DFT results

DFT-PBE predicts that NbMoO5 in Amm2 (ε_[001] = -1%, uniaxial) has a volume of 13.8 Å³/atom.

DFT-PBE gives Hf2ZrTi3H6 in Pm a density of states within about 0.4 eV of the Fermi level of 0.596 states/eV per atom.

MACE-MPA-0 (machine-learned potential) gives SnGeTe2 in R-3m (+2% biaxial (11-20) strain at constant perpendicular cell length) an energy relative to the unstrained cell of 7.248 meV/atom and a mean in-plane stress, positive in tension of 1.876 GPa.

HSE06@PBE gives In2AlGaO6 in R3 (under an applied pressure of 12 GPa) a calculated band gap of 4.14 eV.

DFT-r2SCAN gives PbAl2ZrO6 in P4/mmm a volume of 10.2 Å³/atom.

GFN1-xTB (tight binding) gives silicon-I a shear modulus (Hill average) of 46.74 GPa, a Young's modulus (Hill average) of 118.3 GPa, an elastic constant C11 of 129.0 GPa, an elastic constant C12 of 61.44 GPa, an elastic constant C44 of 58.12 GPa and a Poisson's ratio (Hill average) of 0.265. In the lab, Si (Fd-3m) shows a shear modulus of 64 GPa (300 K), a Young's modulus of 160 GPa (diamond), a C11 of 165.7 GPa (diamond cubic, single crystal, 300 K, picosecond acoustics phonon imaging), a C12 of 65 GPa (cubic, single crystal), a C44 of 80 GPa (single crystal, 300 K) and a Poisson's ratio of 0.28 (298 K).

DFT-PBE gives yttrium tantalate in I4_1md a volume of 13.5 Å³/atom. As measured, YTaO4 (P2/c) has a volume of 12.25 Å³/atom (diffraction).

DFT-PBEsol gives FeCo2MnNi4 in P-4m2 a magnetic moment of 1.33 μB/atom.

DFT (LDA) predicts that SnSi3O8 in C2 (-0.5% uniaxial strain along [001]) has a volume of 14.3 Å³/atom.

DFT-PBEsol predicts that PtCoO2 in R-3m (-0.75% biaxial strain in the (11-20) plane) has a lattice constant c of 17.57 Å, a density of 11.89 g/cm³, a mean distance to the nearest neighbour of 1.901 Å, a shortest distance from Pt to its first shell of neighbours of 1.975 Å, a longest distance from Pt to its first shell of neighbours of 1.975 Å and a strain normal to the (11-20) plane of 0.674 %. In the lab, unstrained PtCoO2 (delafossite, R-3m) shows a = 2.823, c = 17.808 Å (hexagonal setting, powder XRD).

DFT-r2SCAN predicts that SrCa in Pmma has a density of states within about 0.2 eV of the Fermi level of 1.170 states/eV per atom, a mean Fermi velocity of 2.871 10⁵ m/s, a shear modulus (Hill average) of 7.10 GPa, a Young's modulus (Hill average) of 18.27 GPa, a Poisson's ratio (Hill average) of 0.286 and a longitudinal speed of sound in a polycrystal of 3.338 km/s.

DFT-r2SCAN gives Bi2RuFeO6 in C2/m a lattice constant a of 5.913 Å, a lattice constant b of 5.437 Å, a lattice constant c of 7.899 Å, a density of 8.774 g/cm³, a mean distance to the nearest neighbour of 2.029 Å and a β of the conventional cell of 90.84 °.

DFT-PBE gives CsCl-type cobalt aluminide a density of states within about 0.2 eV of the Fermi level of 0.429 states/eV per atom and a mean Fermi velocity of 2.796 10⁵ m/s.

DFT-PBE gives manganese gallium selenide in I-42m ((001) biaxial strain, ε = -1.6%) a volume of 25.1 Å³/atom. Experimentally, unstrained MnGa2Se4 (I-4) has a volume of 24.76 Å³/atom (diffraction).

DFT-PBEsol gives lanthanum copper oxyselenide in P4/nmm (ε_[100] = +1%, uniaxial) a lattice constant c of 8.596 Å, a density of 7.058 g/cm³, a mean distance to the nearest neighbour of 2.416 Å, a shortest distance from Cu to its first shell of neighbours of 2.480 Å, a longest distance from Cu to its first shell of neighbours of 2.491 Å and a mean transverse strain of -0.313 %. In experiments on unstrained LaCuOSe (P4/nmm), a = 4.067, c = 8.801 Å.

DFT (LDA) gives gallium phosphide in R-3m ((10-10) biaxial strain, ε = -1.6%) (remark: doubtful) an electron effective mass of 0.25 m_e. As measured, unstrained GaP (F-43m) has an electron mass of 0.254 m_e.